At the PBEsol level, CdSnO3 (cadmium metastannate) (P21/m, #11) shows a Debye temperature derived from elastic moduli of 308.7 K. According to PBEsol, MoFe8 (I4/mmm) (remark: doubtful) has a cell volume per atom of 11 A^3/atom. According to vdW-DF-cx, Rb2AsAgCl6 (Fm-3m, #225) has a cell volume per atom of 27 A^3/atom. At the PET-OMAD-S (machine-learned potential) level, Si (Ia-3) (at 4 GPa) shows a lowest Γ-point phonon frequency excluding acoustic modes (imaginary reported as negative) of 37.01 cm⁻¹. At the PBEsol level, BaPt2Cd2 (I4/mmm, #139) (under an applied pressure of 3 GPa) shows a lowest Γ-point phonon frequency excluding acoustic modes (imaginary reported as negative) of 69.62 cm⁻¹. At the SevenNet-l3i5 (machine-learned potential) level, YCo2SiAs (I4mm, #107) shows a ΔHf of -0.8 eV/atom. According to HSE06, CuV2O6 (copper metavanadate) (P-1, #2) (uniaxially strained by -0.5% along [001]) has a unit-cell edge length a of 3.601 Å, a length of lattice vector b of 5.063 Å, a lattice parameter c of 6.760 Å, a D_calc of 3.686 g/cc, an average nearest-neighbour interatomic distance of 1.718 Å and a smallest first-neighbour distance of vanadium of 1.629 Å. Measurements on CuV2O6 (triclinic, P-1) find a = 9.168, b = 3.543, c = 6.478 Å (crystal structure determination, on the paper's own axes). According to PBEsol, In8Bi3P5 (I-4m2, #119) has a ΔHf of 0.0 eV/atom. According to PBEsol, TlInCd2F4Cl2 (I4mm, #107) (under an applied pressure of 4 GPa) has a computed energy gap of 1.3 eV. According to PBEsol, ordered TiSi0.25Ge0.75 (Cm, #8) has a cell volume per atom of 15 A^3/atom. At the HSE06 level, ordered Cd0.2Hg0.8S (I-4, #82) shows a computed minimum direct energy gap of 0.756 eV. At the PBEsol level, YInS2 (R3m) shows a CBM effective mass of 0.39 mₑ. According to BLYP, γ-magnesium orthogermanate (uniaxially strained by -3% along [001]) has a cell volume per atom of 10 A^3/atom. In the lab, unstrained Mg2GeO4 (Fd-3m) shows a volume of 10.01 Å³/atom (diffraction). At the PET-OMat-S (machine-learned potential) level, Ga2Al5As2Sb5 (R3m, #160) (uniaxially strained by -1.2% along [0001]) shows a lowest Γ-point phonon frequency excluding acoustic modes (imaginary reported as negative) of 29.02 cm⁻¹. At the PBEsol level, Cu2ZnSiS2Se2 (Fmm2) shows a lowest Γ-point phonon frequency excluding acoustic modes (imaginary reported as negative) of 68.83 cm⁻¹. At the r2SCAN level, TiIrRhPt (Pmmm, #47) (uniaxially strained by -1.5% along [100]) shows a unit-cell edge length a of 3.752 Å, a length of lattice vector b of 3.883 Å, a lattice parameter c of 3.919 Å, a D_calc of 15.64 g/cc, an average nearest-neighbour interatomic distance of 2.700 Å and a smallest first-neighbour distance of platinum of 2.700 Å. At the OFR2 level, InSnSb (P3m1) (+0.75% uniaxial strain along [0001]) shows an electronic DOS in a window of about ±0.2 eV centered on the Fermi energy of 0.389 states/eV per atom, an average vF of 8.836 10⁵ m/s, an energy relative to the unstrained structure of 0.963 meV atom⁻¹ and a uniaxial tensile stress (negative in compression) of 0.261 GPa. According to BLYP, Ti2N (dititanium nitride) (R-3m, #166) has a lowest Γ-point phonon frequency excluding acoustic modes (imaginary reported as negative) of 208.5 cm⁻¹. According to r2SCAN+D3(BJ), InSbTeSSe (Pm, #6) has a cell volume per atom of 31 A^3/atom. According to mTASK, HgMn3Se3Te (P3m1, #156) (remark: not the ground state) has a CBM effective mass of 0.13 mₑ. According to HSE06, K2Mg2Si2O7 (P-31m) (at 4.5 GPa) has a unit-cell edge length a of 5.027 Å, a lattice parameter c of 6.524 Å, a D_calc of 3.430 g/cc, an average nearest-neighbour interatomic distance of 1.865 Å, a smallest first-neighbour distance of potassium of 2.707 Å and a maximum first-shell K–neighbour separation r_max of 3.355 Å. According to MACE-MPA-0 (machine-learned potential), Sc2PbTiO6 (R3) has a bulk modulus K of 139 GPa. According to PET-OMat-S (machine-learned potential), Sn3Ge3Se2Te4 (Cm) has a cell volume per atom of 29 A^3/atom. According to SevenNet-0 (machine-learned potential), Ti3NbC4 (R-3m, #166) has a bulk modulus K of 269 GPa. According to optPBE-vdW, CsNaCl2 (P4/nmm) has a ΔHf of -2.1 eV/atom. According to LDA, MgZrN2 (Pnma) has a computed minimum direct energy gap of 1.340 eV. At the HSE06 level, Al2BiSbTe4 (P2/m, #10) (under an applied pressure of 2 GPa) shows a computed energy gap of 0.0 eV. At the r2SCAN level, EuAgSeF (P4/nmm, #129) (uniaxially strained by +1% along [110]) shows a lowest Γ-point phonon frequency excluding acoustic modes (imaginary reported as negative) of 40.98 cm⁻¹. According to r2SCAN, Ta5Cr (C2/m, #12) has a unit-cell edge length a of 10.29 Å, a length of lattice vector b of 3.198 Å, a lattice parameter c of 6.528 Å, a D_calc of 15.57 g/cc, an average nearest-neighbour interatomic distance of 2.726 Å and a ∠(a, c) of the conventional cell of 108.2 °. According to HSE06, HfTaW2Mo4 (P4/mmm, #123) has an electronic DOS in a window of about ±0.2 eV centered on the Fermi energy of 0.487 states/eV per atom. At the PBEsol+DMFT level, ScCo3B (Pm-3m, #221) shows a computed energy gap of 0.0 eV. According to r2SCAN, InGa2P3 (I-4m2, #119) (biaxial ε∥ = -2.4%, (001) plane) has a unit-cell edge length a of 3.855 Å, a lattice parameter c of 17.26 Å, a D_calc of 4.495 g/cc, an average nearest-neighbour interatomic distance of 2.380 Å, a smallest first-neighbour distance of indium of 2.508 Å and a maximum first-shell In–neighbour separation r_max of 2.508 Å.